Simulation summary

crystal  symmetry  theory  cell length a [Å]  unit-cell edge length b [Å]  c-axis length [Å]  ρ [g/cm^3]  average distance from each atom to its closest neighbor [Å]  angle between the a and c axes of the conventional cell [degrees]  experiment
monoclinic V₃S₄ (trivanadium tetrasulfide)  C2/m  r2SCAN meta-GGA  12.67  3.264  5.838  4.274  2.356  115.3  a = 12.638, b = 3.294, c = 5.878 Å (single crystal, single-crystal X-ray diffraction, on the paper's own axes)